1. Sn3ZnSe4 (Amm2): PET-OMat-S (machine-learned potential) bulk modulus 27 GPa
2. Ta2W2Mo (I4mm, #107): optB86b-vdW volume 16.5 Å³/atom
3. Nb5Ge (Cmmm): hybrid DFT (HSE06) transverse speed of sound in a polycrystal 2.631 km/s, elastic Debye temperature 340.7 K
4. YRhH6 (R-3m, #166): DFT-PBEsol electron effective mass 0.51 m_e
5. CsPbBr3 (I4/mcm, #140), +1.6% biaxial strain in the (110) plane: DFT (r2SCAN) strain normal to the (110) plane -0.901 %
6. KCuS (Cmcm, #63): DFT-PBEsol formation energy -0.72 eV/atom
7. YVO4 (I41/amd): DFT-PBEsol (remark: without LO-TO splitting) highest zone-center phonon 899 cm-1 [expt.: highest zone-centre phonon = 892 cm⁻¹ (Raman scattering)]
8. HfPt2Se5Te (Cm): MN12-SX computed band gap 1.02 eV
9. MgGeN2 (R3m, #160), +3% biaxial strain in the (10-10) plane, other dimensions held: DFT (r2SCAN) energy relative to the unstrained cell 21.41 meV/atom, mean in-plane stress, positive in tension 9.160 GPa
10. LaNiO2 (P4/mmm, #123), -1.6% biaxial strain in the (001) plane: PET-OMat-S (machine-learned potential) lowest optical phonon at the zone centre (negative if imaginary) -76.58 cm⁻¹
11. LaYMn2Co2P4 (C222): MACE-MPA-0 (machine-learned potential) formation energy -1.00 eV/atom
12. Mo5As2P3 (P-6m2, #187): PET-OMat-S (machine-learned potential) formation energy -0.50 eV/atom
13. Ag7TaO6 (R3, #146): DFT-PBEsol (remark: doubtful) mean electronic relative permittivity 7.302, long-wavelength refractive index (mean over directions) 2.702
14. TeO2 (Fdd2, #43), at 15 GPa: hybrid DFT (HSE06) lattice constant a 7.381 Å, lattice constant c 4.041 Å, density 6.977 g/cm³, mean distance to the nearest neighbour 1.882 Å, shortest distance from O to its first shell of neighbours 1.882 Å, longest distance from O to its first shell of neighbours 2.075 Å [expt.: TeO2 (P41212) at ambient pressure: density = 5.9 g/cm³]
15. TiAg2Al3 (Pm, #6): DFT (LDA) density of states within about 0.2 eV of the Fermi level 0.376 states/eV per atom
16. cubic CdSe (F-43m, #216): DFT (r2SCAN) volume 28.9 Å³/atom [expt.: CdSe (P63mc): volume = 28.05 Å³/atom (diffraction)]
17. LaLuSeS (Cm, #8): PET-MAD-S 1.6 (machine-learned potential) highest zone-centre vibration of the computed cell 267.0 cm⁻¹
18. CdSnO3 (P21/m), -0.75% uniaxial strain along [010]: DFT (r2SCAN) static dielectric constant 9.3
19. ScTiP (P4/nmm, #129): MACE-MPA-0 (machine-learned potential) elastic constant C44 72.17 GPa, Poisson's ratio (Hill average) 0.248, longitudinal speed of sound in a polycrystal 7.241 km/s, transverse speed of sound in a polycrystal 4.190 km/s, elastic Debye temperature 544.5 K
20. YSc2Ga2N5 (R-3m, #166): DFT-PBEsol hole mass (harmonic mean over directions) 0.635 m_e, shear modulus (Hill average) 88.24 GPa, Young's modulus (Hill average) 231.3 GPa, elastic constant C11 375.6 GPa, elastic constant C12 139.2 GPa
21. YZrIr2Al (F222, #22): DFT-PBEsol volume 19.5 Å³/atom
22. Ba2Ag2SeTeBr2 (P4mm, #99): DFT (r2SCAN) (remark: without LO-TO splitting) highest zone-center phonon 153 cm-1
23. KRb3F8 (Immm): DFT (r2SCAN) (remark: doubtful: the cell and its end members may not have kept one structure) energy of mixing from RbF2 and KF2 in the I4/mmm structure 3.536 meV/atom
24. ZrTiMoLi (F-43m, #216): PET-MAD-S 1.6 (machine-learned potential) shear modulus (Hill average) 33.66 GPa, Young's modulus (Hill average) 91.59 GPa, elastic constant C11 161.3 GPa, elastic constant C12 83.68 GPa, elastic constant C44 30.59 GPa, Poisson's ratio (Hill average) 0.361